Task: estimate the GGA-PBEsol result for NiIrMnV in Pmmm (+2% uniaxial strain along [100]) (remark: doubtful).
Answer: lowest zone-center optical phonon frequency (negative if imaginary) 153.5 1/cm

Task: estimate the BLYP result for w-boron nitride in P63mc.
Answer: V/N 6.2 Å³/atom
Measurements on BN (F-43m) find a volume of 5.91 Å³/atom (diffraction).

Task: estimate the r2SCAN+rVV10 result for GaNi8 in I4/mmm.
Answer: ΔHf -0.10 eV per atom

Q: What does HSEsol give for Zr2S in P63/mmc (-1.5% uniaxial strain along [0001])?
A: The computed band gap is 0.00 eV.

Q: What does PBE0 give for PbCs2F6 in P-3m1 (at 6 GPa)?
A: The computed minimum direct energy gap is 6.791 eV.

Q: What does GGA-PBEsol give for AlZn2CaSi in Imm2?
A: The computed band gap is 0.00 eV.

Task: estimate the rMS-RPBEl result for Al4Ga3InLa2 in Amm2.
Answer: density of states within about 0.2 eV of the Fermi energy 0.506 states/eV per atom

Q: What does r2SCAN+rVV10 give for manganese disilicide (MnSi2) in I4/mcm?
A: The density of states within about 0.2 eV of the Fermi energy is 0.507 states/eV per atom.